First-principles data

Ni3Sb [Cmcm]; r2SCAN meta-GGA; bulk modulus 158 GPa
lanthanum(III) oxide [R-3c]; r2SCAN meta-GGA; bulk modulus 106 GPa; vs experimental value: La2O3 (P-3m1): bulk modulus 113 GPa (powder, high-pressure equation of state)
UHf3C4 [R-3m]; r2SCAN meta-GGA; bulk modulus 227 GPa
breithauptite (nickel antimonide) [P63/mmc]; r2SCAN meta-GGA; bulk modulus 125 GPa
Hf6PtCd [F4132]; r2SCAN meta-GGA; bulk modulus 127 GPa
LaMgCu [P-62m]; r2SCAN meta-GGA; bulk modulus 50 GPa
Mo9O23F8 [Cm]; r²SCAN+U+rVV10; bulk modulus 56 GPa
ThRu2P2 [Pnma]; r2SCAN meta-GGA; bulk modulus 184 GPa
Zr(TeO3)2 [P21/c]; r2SCAN meta-GGA; bulk modulus 33 GPa
scandium(III) oxide [R-3c]; r2SCAN meta-GGA; bulk modulus 189 GPa; vs experimental value: Sc2O3 (Ia-3): bulk modulus 188 GPa (isothermal)
NiMnO2 [R-3m]; r²SCAN+U; bulk modulus 185 GPa
Li4Al3Sb2Te2I3 [I-4m2]; r²SCAN+rVV10; bulk modulus 29 GPa
Rb2Sc6S9 [P-31m]; r2SCAN meta-GGA; bulk modulus 40 GPa
LaZr2N4 [Fd-3m]; r2SCAN meta-GGA; bulk modulus 166 GPa
Hf35TlSn3GeC28Sb10 [P3]; r2SCAN meta-GGA; bulk modulus 76 GPa
GdSnI8O23F [P1]; r²SCAN+rVV10; bulk modulus 34 GPa
CoPt2Zn [I4/mmm]; r2SCAN meta-GGA; bulk modulus 200 GPa
lithium bismuthate [Pnna]; r2SCAN meta-GGA; bulk modulus 89 GPa
Pr4YAu2Bi [I4/mcm]; r²SCAN+rVV10; bulk modulus 60 GPa
Ca2PbF6 [I4/mmm]; r²SCAN+rVV10; bulk modulus 87 GPa
SmNi2As2 [I4/mmm]; r2SCAN meta-GGA; bulk modulus 123 GPa
Li5Cd2N3 [R-3m]; r2SCAN meta-GGA; bulk modulus 76 GPa
BiFe2O5 [Pbam]; r²SCAN+U; bulk modulus 111 GPa
CaIr2B2 [Fddd]; r²SCAN+rVV10; bulk modulus 192 GPa
Zr4Co2N [Fd-3m]; r2SCAN meta-GGA; bulk modulus 153 GPa
ZnBeSe2 [Pm]; r2SCAN meta-GGA; bulk modulus 71 GPa
CsRbAg2PdTe3 [P21/m]; r2SCAN meta-GGA; bulk modulus 22 GPa
Ca4Ni3O10 [Pbca]; r2SCAN meta-GGA; bulk modulus 126 GPa
SbBO3 [P21/c]; r2SCAN meta-GGA; bulk modulus 23 GPa
TlTa6S4 [P21/c]; r2SCAN meta-GGA; bulk modulus 55 GPa
Sr2CaF6 [I4/mmm]; r2SCAN meta-GGA; bulk modulus 79 GPa
Pd7IrS8 [P-4]; r2SCAN meta-GGA; bulk modulus 129 GPa